{"formula": "orthorhombic NbV3O8", "sg": "Pmmm, #47", "case": "+1.5% shear strain between [100] and [010]", "xc": "GGA-PBEsol", "average nearest-neighbor distance [angstrom]": 1.932, "shortest center-to-vertex distance in the O coordination polyhedron [angstrom]": 1.917, "longest center-to-vertex distance in the O coordination polyhedron [angstrom]": 1.979}
{"formula": "rutile TiO2", "sg": "P42/mnm", "case": "+1.5% biaxial strain in the (100) plane", "xc": "GW (G0W0 from PBE)", "computed band gap [eV]": 3.01, "measured": "unstrained TiO2 (rutile, P42/mnm): band gap = 3.0 eV (bulk)"}
{"formula": "cubic CoCuRh4O8", "sg": "F-43m, #216", "xc": "r2SCAN meta-GGA", "largest atomic spin magnetic moment [Bohr magnetons]": 2.570}
{"formula": "orthorhombic ordered Sn0.125Ge0.125Si0.75", "sg": "Amm2, #38", "case": "+1.6% uniaxial strain along [010]", "xc": "GGA-PBEsol", "computed band gap [eV]": 0.00}
{"formula": "Mg2Pd3O8", "sg": "P63mc", "xc": "GGA-PBEsol", "elastic stiffness coefficient c33 [GPa]": 138.4, "elastic stiffness coefficient c44 [GPa]": 42.28, "Poisson's ratio (Hill)": 0.327, "longitudinal sound velocity vl (polycrystalline) [km s⁻¹]": 5.994, "speed of sound (shear waves, polycrystal) [km s⁻¹]": 3.038, "Debye temperature from elastic constants [K]": 455.2}
{"formula": "BiNbO4", "sg": "Cmmm", "xc": "GGA-PBE", "computed lowest direct band-gap energy E_dir [eV]": 1.468, "measured": "BiNbO4 (P-1): optical gap = 3.36 eV (at an unstated temperature, by diffuse reflectance, on a polycrystal)"}
{"formula": "rhombohedral MoSTe", "sg": "R3m, #160", "case": "-2.4% biaxial strain in the (0001) plane, other dimensions held", "xc": "GW (G0W0 from PBE)", "computed lowest direct band-gap energy E_dir [eV]": 1.600}
{"formula": "monoclinic In2AuSb3", "sg": "Cm, #8", "case": "Cm order", "xc": "GGA-PBEsol", "DOS within ~0.4 eV of EF [states/eV per atom]": 0.472, "relative energy vs. Imm2 ordering [meV per atom]": -3.601}
{"formula": "orthorhombic ordered Hf0.75Zr0.25O2", "sg": "Pmm2, #25", "case": "-1% uniaxial strain along [001]", "xc": "DFT-LDA", "average volume per atom [Å³ per atom]": 10.5}
{"formula": "hexagonal Li2TiMoO4", "sg": "P-6m2, #187", "xc": "GGA-PBEsol", "enthalpy of formation [eV/atom]": -2.30}
{"formula": "moissanite-6H (SiC)", "xc": "DFT-LDA", "remark": "doubtful: it includes the strain energy of another functional's geometry", "ΔE relative to P3m1 [meV per atom]": -0.28}
{"formula": "trigonal YLuO3", "sg": "P3m1, #156", "case": "+2.4% uniaxial strain along [0001]", "xc": "HSE06@PBE", "computed lowest direct band-gap energy E_dir [eV]": 6.151}
{"formula": "monoclinic Na3AlP2", "sg": "C2/c, #15", "case": "-3% biaxial strain in the (001) plane", "xc": "r2SCAN meta-GGA", "computed lowest direct band-gap energy E_dir [eV]": 2.306}
{"formula": "trigonal ordered Si0.5Ge0.5", "sg": "P-3m1, #164", "case": "+0.8% biaxial strain in the (11-20) plane", "xc": "BLYP", "average volume per atom [Å³ per atom]": 23.8}
{"formula": "rhombohedral ordered W0.5Mo0.5S2", "sg": "R3m, #160", "case": "+1.5% uniaxial strain along [1-100]", "xc": "PBE+D3(BJ)", "mean transverse normal strain [%]": -0.313}
{"formula": "La2CdGe", "sg": "Amm2", "xc": "GGA-PBE", "DOS within ~0.2 eV of EF [states/eV per atom]": 1.142, "avg. Fermi velocity vF [10⁵ m/s]": 1.939}
{"formula": "orthorhombic HfGeO4", "sg": "Cmmm, #65", "xc": "revPBE", "electron effective mass m* [mₑ]": 0.30}
{"formula": "SnBr4", "sg": "P21/c", "case": "at 6 GPa", "xc": "DFT-LDA", "electron effective mass m* [mₑ]": 0.33}
{"formula": "Cd3ZnS4", "sg": "P-43m", "xc": "DFT-LDA", "average volume per atom [Å³ per atom]": 22.6}
{"formula": "tetragonal Fe2PtNi", "sg": "I4/mmm, #139", "xc": "MACE-MPA-0 (machine-learned potential)", "bulk modulus [GPa]": 186}
{"formula": "orthorhombic BaMgTe2O7", "sg": "Ama2, #40", "case": "+1.5% uniaxial strain along [100]", "xc": "HSE06@PBE", "computed lowest direct band-gap energy E_dir [eV]": 3.766}
{"formula": "Ge", "sg": "Cmcm", "xc": "GFN1-xTB (tight binding)", "average volume per atom [Å³ per atom]": 26.0, "measured": "Ge (Fd-3m): volume = 22.64 Å³/atom (298 K, diffraction)"}
{"formula": "orthorhombic NbW2Mo", "sg": "Cmm2, #35", "case": "-3% biaxial strain in the (010) plane", "xc": "MS2", "DOS within ~0.2 eV of EF [states/eV per atom]": 0.423, "avg. Fermi velocity vF [10⁵ m/s]": 7.697}
{"formula": "orthorhombic K4CuCrS4", "sg": "I222, #23", "case": "+2% biaxial strain in the (001) plane", "xc": "PW91", "net magnetization [Bohr magnetons per atom]": 0.30}
{"formula": "trigonal ordered Cd0.5Mg0.5Te", "sg": "P3m1, #156", "xc": "GGA-PBEsol", "D_calc [g cm⁻³]": 4.809, "average nearest-neighbor distance [angstrom]": 2.796, "lattice constant a [angstrom]": 4.576, "unit cell dimension c [angstrom]": 7.462, "mean Mg-site bond distance (CN = 4) [angstrom]": 2.789}
{"formula": "trigonal ScYO3", "sg": "P3m1, #156", "xc": "GGA-PBE", "average volume per atom [Å³ per atom]": 12.6}
{"formula": "tetragonal ordered LiTa0.5Nb0.5O3", "sg": "P4/mmm, #123", "xc": "r2SCAN meta-GGA", "remark": "doubtful", "harmonic mean of the directional hole effective masses [mₑ]": 1.652}
{"formula": "orthorhombic MnS", "sg": "Cmc21, #36", "case": "+0.5% uniaxial strain along [001]", "xc": "vdW-DF-cx", "net magnetization [Bohr magnetons per atom]": 0.00}
{"formula": "trigonal Na3TaNb2O9", "sg": "P-3m1, #164", "case": "+3% biaxial strain in the (0001) plane, other dimensions held", "xc": "SevenNet-l3i5 (machine-learned potential)", "strain-induced change in total energy [meV per atom]": 28.17, "average in-plane stress (tensile positive) [GPa]": 11.12}
{"formula": "GeSi3O8", "sg": "P3", "case": "-1.2% biaxial strain in the (0001) plane", "xc": "GGA-PBEsol", "average volume per atom [Å³ per atom]": 16.0}
{"formula": "InN", "xc": "GGA-PBE", "remark": "doubtful", "Hill-averaged shear modulus GH [GPa]": 52.29, "E_VRH [GPa]": 137.6, "elastic stiffness coefficient c11 [GPa]": 200.8, "elastic stiffness coefficient c12 [GPa]": 97.15, "elastic stiffness coefficient c13 [GPa]": 77.77, "elastic stiffness coefficient c33 [GPa]": 210.4, "measured": "C12 = 104 GPa (wurtzite, 300 K); InN (P63mc): C11 = 225 GPa (film, grazing-incidence inelastic x-ray scattering), C13 = 108 GPa (film, grazing-incidence inelastic x-ray scattering), C33 = 265 GPa (film, grazing-incidence inelastic x-ray scattering)"}
{"formula": "ScAg2", "sg": "I4/mmm", "xc": "r2SCAN meta-GGA", "DOS within ~0.2 eV of EF [states/eV per atom]": 0.381, "avg. Fermi velocity vF [10⁵ m/s]": 5.399}